LuIrF$_{6}$ in R$\bar{3}$ by PBEsol+U (remark: doubtful) => m$_{e}$* 1.33 m_0
Hf$_{2}$CB in P4/nmm by DFT-LDA => average DOS within approximately ±0.2 eV of the Fermi level 0.322 states/eV per atom
Sc$_{2}$PbHfO$_{6}$ in R3 by DFT (PBEsol) => m$_{e}$* 1.06 m_0
Mg$_{2}$HfZn$_{3}$ in P4/mmm by DFT (PBEsol) => minimum optical phonon frequency ω$_{min}$ at the Γ point (imaginary modes negative) 86.16 cm⁻¹
KPS in P2$_{1}$/m by optPBE-vdW => hole conductivity effective mass (directional harmonic mean) 0.495 m_0
K$_{2}$ScF$_{5}$ in P4/mmm by DFT-LDA => computed direct band gap 6.488 eV
TiNbSe$_{4}$ in P2/m by rVV10 => average DOS within approximately ±0.2 eV of the Fermi level 0.541 states/eV per atom, polycrystalline shear modulus in the Voigt-Reuss-Hill approximation 26.04 GPa, VRH Young's modulus 64.66 GPa, Poisson's ratio (Voigt–Reuss–Hill average) 0.241
NiSi2 in Fm-3m, +6.75% shear strain between [110] and [001] by DFT-LDA (remark: without LO-TO splitting) => highest optical phonon frequency at Γ 358 cm⁻¹
Cu$_{3}$SnTe$_{4}$ in I$\bar{4}$2m by r2SCAN meta-GGA (remark: without LO-TO splitting) => highest optical phonon frequency at Γ 181 cm⁻¹
MoB$_{4}$ in P6$_{3}$/mmc by DFT-LDA => V/N 8.0 Å³/atom
C$_{2}$HgN$_{2}$Te$_{2}$ in P2$_{1}$/c by r²SCAN+D3(BJ) (remark: doubtful: it relaxed to a cell whose proportions differ from the given one's by over 8%) => V/N 25.5 Å³/atom
V2MoCu in Fm-3m by r2SCAN meta-GGA => ρ 8.055 g/cc, nearest-neighbor distance averaged over all atoms 2.596 Å, a 5.996 Å, Cu-site bond length averaged over the 8 nearest neighbours 2.596 Å
KBrCl$_{2}$ in R$\bar{3}$m by r2SCAN meta-GGA (remark: without LO-TO splitting) => highest optical phonon frequency at Γ 275 cm⁻¹
FeIn2Si in P63/mmc by WC => computed electronic band gap 0.00 eV
RbCl$_{2}$ in I4/mmm by DFT (PBEsol) => minimum optical phonon frequency ω$_{min}$ at the Γ point (imaginary modes negative) 22.69 cm⁻¹
La$_{2}$GdPb$_{9}$ in P$\bar{3}$m1 by r2SCAN meta-GGA => total magnetic moment per atom 0.59 μB/atom
Co$_{4}$Al$_{3}$Si in P4/mmm by MACE-MPA-0 (machine-learned potential) => compression modulus 202 GPa
MoAlB$_{4}$ in Immm by HSE06 hybrid DFT => V/N 8.5 Å³/atom
IrBiS in P2$_{1}$3 by r2SCAN meta-GGA => formation energy -0.35 eV per atom
Ba2MgB2O6 in C2/m by r²SCAN+D3(BJ)-ATM => V/N 12.3 Å³/atom [lab value: Ba2MgB2O6 (R-3m): volume 12.38 Å³/atom (diffraction)]
MgZrIrIn in F-43m, +3% biaxial strain in the (001) plane by HSE06 hybrid DFT => computed electronic band gap 1.03 eV
In$_{4}$NSbPAs in Cm by DFT (PBEsol) => minimum optical phonon frequency ω$_{min}$ at the Γ point (imaginary modes negative) 36.92 cm⁻¹
wurtzite MgSe in P6$_{3}$mc by HSE06 hybrid DFT => computed direct band gap 3.663 eV [lab value: MgSe (zincblende, F-43m): band gap 4.0 eV]
ZrIrCoAl in F$\bar{4}$3m by BEEF-vdW => minimum optical phonon frequency ω$_{min}$ at the Γ point (imaginary modes negative) 161.6 cm⁻¹